DFT results

Ti3Ir2Pt [P4/mmm, no. 123] (-2.4% biaxial strain in the (001) plane) was studied in GGA-PBEsol, where its volume per atom equals 14.4 Å3/atom.
Within GGA-PBEsol, Pd3PtS4 [Fmmm, no. 69] is found to have a volume per atom of 18.4 Å3/atom.
Within HSE, D022 VNi3 is found to have a volume per atom of 10.8 Å3/atom. In experiments on it, the volume is 11.14 Å³/atom (diffraction).
BaZnO2 [Cmcm] was studied in DFT-LDA, where its volume per atom equals 14.7 Å3/atom. In experiments on BaZnO2 (P3121), the volume is 16.84 Å³/atom (diffraction).
Within GGA-PBEsol, AuCuInGaTe2Se2 [P1, no. 1] is found to have a bulk modulus K of 58 GPa.
Within r2SCANh, KTlGeCl6 [F-43m, no. 216] (on the lattice of CsKGeCl6) is found to have a calculated energy gap of 3.35 eV.
Within PET-MAD-S 1.6 (machine-learned potential), Pt4Se3S [I-42m] is found to have a Hill shear modulus of 25.98 GPa, an E_VRH of 72.34 GPa, an ω_max(Γ) of the simulation cell of 389.4 cm⁻¹, a formation energy referenced to the P42/mmc phases of PtS and PtSe of 16.91 meV per atom and a Poisson's ratio from the Hill-averaged bulk and shear moduli of 0.392.
Within WC, Ti2RuSi2 [P4/mbm] is found to have a density of states within about 0.2 eV of the Fermi energy of 0.619 states/eV per atom.